DFT results

Within PBEsol, ordered In0.5Ga0.5Sb (P3m1, no. 156) (under 6 GPa) is found to have a mean atomic volume of 28.5 Å3/atom.

Within PBE+D3(BJ), Sn3SSe5 (R3, no. 146) is found to have a mean atomic volume of 25.1 Å3/atom.

Within r2SCAN, GeNbCSn (P3m1, no. 156) is found to have a D(E) averaged from about 0.2 eV below to about 0.2 eV above EF of 0.622 states/eV per atom and a Fermi velocity averaged over the Fermi surface of 3.934 10⁵ m/s.

Measurements on Si3N4 (P63/m) at ambient pressure find a volume of 10.39 Å³/atom (200 K, diffraction). gamma-Si3N4 (Fd-3m) (at 4 GPa) was studied in PBEsol, where its mean atomic volume equals 8.2 Å3/atom.

NbSiC2 (P3m1, no. 156) was studied in PBE, where its D(E) averaged from about 0.2 eV below to about 0.2 eV above EF equals 0.246 states/eV per atom.

A two-dimensional (2D) nanosheet of SnI2 was studied in PBEsol, where its formation energy per atom equals -0.70 eV atom⁻¹.

Within PET-OMat-S (machine-learned potential), ordered Hf0.5Ti0.5O2 (Cm, no. 8) is found to have a mean atomic volume of 13.5 Å3/atom.

Measurements on NaBO2 (R-3c) find a volume of 11.08 Å³/atom (diffraction). NaBO2 (P21/c, no. 14) was studied in SevenNet-l3i5 (machine-learned potential), where its mean atomic volume equals 13.6 Å3/atom.